Simulation summary

compound, symmetry, system, measured, method, remark, result
NaAgGa2Se4, I-4, -, -, r2SCAN meta-GGA, -, volume 26 Å3/atom
rutile MgF2, P42/mnm, -, "cohesive energy 336.82 kcal/mol (single crystal, atomization enthalpy at 298.15 K)", AFQMC, -, atomisation energy per atom 4.995 eV atom⁻¹
M-YTaO4, C2/c, "Sr_Ta center, site fraction 1/4", -, PBEsol+SOC, -, net magnetic moment of the simulation cell (spin only) 2.998 μ_B; highest spin moment of any atom 0.458 μ_B; maximum magnitude of the site-projected orbital moment 0.003 μ_B
LiNbO3-type MgTiO3, R3c, -, -, PBEsol+U, -, harmonic average of the effective mass of holes over crystal directions 1.857 m_0
Sn4PtS10, C2/m, -, -, SevenNet-0+D3(BJ) (machine-learned potential), without LO-TO splitting, highest optical phonon frequency at Γ 324 cm⁻¹
TiSnS4, P3m1, "S_i[0] center, 36-atom supercell, elemental reference states", -, DFT-LDA, doubtful: it includes the strain energy of another functional's geometry, energy of formation 0.1 eV
CoNiGeSi, Pmm2, "(110) slab, 4.4 Å thick film", -, GGA-PBEsol, "doubtful: the cells may differ in a second way, such as a distortion that only some of them made, so their differences needn't come from the stated change", highest spin moment of any atom 0.000 μ_B
YbBi2O4I, P4/mmm, "V_Yb[0] center, supercell of 32 atoms", -, r2SCAN meta-GGA, -, mean radial displacement of the defect's first coordination shell (positive outward) 0.177 Å; maximum host-atom displacement 0.180 Å
Sr2Pt3GaSi4, C222, "Ge substituting for Si (site 1 of 3), 1 in 12", -, r2SCAN meta-GGA, -, ΔE_sub 0.4 eV
Ni2Zr3Ge4, C2/m, "neutral Zr vacancy (8-fold site), 27-atom cell", -, r2SCAN+SOC, -, density of states within about 0.4 eV of the Fermi energy 0.485 states/eV per atom
SrZnO2, Pnma, "(010) surface, 5.0 Å film", "SrZnO2 (Pnma): band gap 3.95 eV (nanostructure, optical absorption edge)", HSE06 hybrid DFT, -, calculated direct band gap 2.501 eV
ordered Ta0.75Nb0.25Pd2, Immm, -, -, GGA-PBEsol, doubtful: it relaxed to a cell whose proportions differ from the given one's by over 8%, volume 16 Å3/atom
D1a WNi4, -, "(101) slab, 9.0 Å thick film", -, HISS, -, density of states within about 0.2 eV of the Fermi energy 0.449 states/eV per atom
Cr5Ir, P4/mmm, "V_Cr[0] center (14-fold site), supercell of 24 atoms", -, r2SCAN meta-GGA, doubtful, density of states within about 0.4 eV of the Fermi energy 0.683 states/eV per atom; electron spin polarization in an energy window around E_F 78.15 %; net magnetic moment of the simulation cell (spin only) 6.607 μ_B; highest spin moment of any atom 2.779 μ_B
LaPo, Fm-3m, -, -, BEEF-vdW, -, volume 37 Å3/atom
Hf2Pt2InSb, I-42d, "(110) slab, 4.5 Å thick film", -, mBEEF, doubtful: it includes the strain energy of another functional's geometry, surface formation energy 1.7 J/m²